First-principles data

formula & space group & measured & method & calculated energy gap [eV] \\
\hline
PbCo3P4O14 & P21/c, #14 & - & HSE06 hybrid DFT & 4.8 \\
C16H14S2 & P-1, #2 & - & HSE06 hybrid DFT & 4.2 \\
GaPt2Sr2 & C2/c, #15 & - & r2SCAN meta-GGA & 0.0 \\
FrTiI3 & C2/m & - & HSE06 hybrid DFT & 2.4 \\
Cd2YNaO4 & I4/mmm, #139 & - & HSE06 hybrid DFT & 2.0 \\
U2ScRb3S6 & C2/m, #12 & - & r2SCAN+rVV10 & 0.0 \\
Ir3Ni2La & P6/mmm, #191 & - & r2SCAN meta-GGA & 0.0 \\
In2TeO6 & Pnnm, #58 & - & r2SCAN meta-GGA & 2.4 \\
C4H17N8O4PS2 & P-1, #2 & - & HSE06 hybrid DFT & 4.2 \\
RbTl2CrBr6 & R-3 & - & HSE06 hybrid DFT & 2.7 \\
Ti2SiC MAX phase & - & - & HSE06 hybrid DFT & 0.0 \\
UCdNa4O6 & C2/m, #12 & - & r2SCAN meta-GGA & 2.3 \\
Ac6UO12 & R-3 & - & r2SCAN meta-GGA & 2.1 \\
FeNbSb & F-43m, #216 & band gap 0.51 eV (at an unstated temperature, from high-temperature transport measurements) & r2SCAN meta-GGA & 0.7 \\
Ag2TlAsO4 & I-42m, #121 & - & r2SCAN meta-GGA & 2.0 \\
Mn9Mg4O13 & R3m, #160 & - & HSE06 hybrid DFT & 3.2 \\